Calculated properties

crystal	space group	case	experiment	method	calculated band gap [eV]
BaSrZrNbO6	F-43m	-	-	hybrid DFT (HSE06)	0.00
CdPt₅P	P4/mmm	at the lattice parameters of MgPt₅P	-	hybrid DFT (HSE06)	0.00
In3AlAs4	R3m	+0.8% uniaxial strain along [11-20]	-	HSE12s	0.85
germanium(IV) oxide	P2₁/c	at the lattice parameters of TiO₂	unstrained GeO2 (rutile, P42/mnm): band gap 4.68 eV (10 K, optical absorption)	QSGW	4.29
2H-tungsten(IV) selenide	-	+3.6% [11-20]/[0001] shear strain	unstrained WSe2 (2H, P63/mmc): band gap 1.2 eV (bulk, indirect)	HSE06+D3(BJ)	1.48
Ca₃AuN	Pm-3m	under uniaxial strain of +1.2% in the [001] direction	-	hybrid DFT (HSE06)	0.00
SrBa₃S₄	Cmmm	-	-	M06	3.90
HP-bismuth sesquioxide	-	under biaxial strain of +0.8% in the (10-10) plane	unstrained Bi2O3 (P21/c): band gap 2.8 eV (approximate)	hybrid DFT (HSE06)	2.76
Hf₃C₂	P-3m1	at the lattice parameters of Sc₃C₂	-	DFT (LDA)	0.00
BaCaGeS₄	P2₁/m	-	-	hybrid DFT (HSE06)	3.50
Pt3Ge2	P-3m1	-	-	WC	0.00
Ga₃AlSb₄	P-43m	-	-	PBEsol+D3(BJ)	0.53
CoPtGeSi	Pmc2₁	-	-	DFT (r2SCAN)	0.00
Sr₂AlO₃H	I4mm	-	-	DFT-PBEsol	3.80
SrO₃	Aea2	-	-	DFT-PBEsol	2.26
BaGeP₂	I-42d	-	-	evGW0@r²SCAN	1.29
BaPtInSn₂	Imm2	under biaxial strain of -0.8% in the (001) plane	-	hybrid DFT (HSE06)	0.00
BaSrTe₂	R3m	-	-	MGGAC	2.48
BeZn₄Se₄Te	Cm	-	-	r²SCANh+SOC	2.36
Ti₃WZn₂	P4/mmm	at the lattice parameters of Ti₃WAl₂	-	DFT (r2SCAN)	0.00
SrGe₅Te₆	C2/m	-	-	rev-vdW-DF2	0.81
Ga₂BP₃	Cmc2₁	-	-	HISS	2.19
CaLa₂SnO₆	R3	-	-	HISS+SOC	6.44
full-Heusler YPd₂Sn	-	-	band gap 0 eV (a metal, no gap)	r²SCAN+rVV10	0.00
BaCaHf₂O₆	Imm2	-	-	evGW0@r²SCAN	6.13
bismuthyl fluoride	P6₃mc	-	BiOF (matlockite (PbFCl) type, P4/nmm): band gap 3.6 eV	DD-PBE0	4.27
AgPt	P4/nmm	superlattice, 4/4 stacking	-	DFT-PBEsol	0.00
LiZrRhSn	F-43m	-	-	hybrid DFT (HSE06)	1.80
GaAl6P7	R3m	-	-	M06-2X	4.26
Li₆Cl₂IBr₃	P1	-	-	DFT-PBEsol	4.44
Sr4OSe3	R-3m	-	-	r²SCAN+D3(BJ)	2.52
ScZr2N3	P-3m1	-	-	DFT (r2SCAN)	0.00